Simulation summary

CsNaHgS$_2$ (space group I$\bar{4}$m2) by LDA+U -> average volume per atom 25.5 Å3/atom
YBi$_3$Se$_4$F$_4$ (space group P3m1) by HSE06+D3(BJ) -> average volume per atom 20.4 Å3/atom
zinc blende CdTe (space group F$\bar{4}$3m), (111)-plane biaxial strain: -1% by r2SCAN -> average volume per atom 34.8 Å3/atom [experimental value: unstrained CdTe (F-43m): volume = 34.01 Å³/atom (diffraction)]
Sr$_2$MgCu (space group Cmmm) by PBEsol -> average volume per atom 29.8 Å3/atom
Cs$_2$LaBiS$_4$ (space group P2/m) by vdW-DF-cx -> average volume per atom 31.1 Å3/atom
Sr$_2$RuAgN (space group P4/mmm) by r2SCAN -> average volume per atom 22.3 Å3/atom
TeCl3 (space group Cm) by r²SCAN+D3(BJ) -> average volume per atom 30.0 Å3/atom
Al2CoRh3Ni2 (space group Fmmm) by PBEsol -> average volume per atom 12.2 Å3/atom
Fe$_2$CoPd$_2$Ni (space group P4mm) by r2SCAN -> average volume per atom 12.7 Å3/atom
Zn$_5$S$_4$Se (space group R3m) by PBEsol -> average volume per atom 19.8 Å3/atom
Hf$_2$TiZr$_6$Ag$_3$ (space group Cmmm) by SevenNet-l3i5 (machine-learned potential) -> average volume per atom 21.1 Å3/atom
Ag$_2$SnPbBr$_6$ (space group Cm) by PBEsol -> average volume per atom 34.9 Å3/atom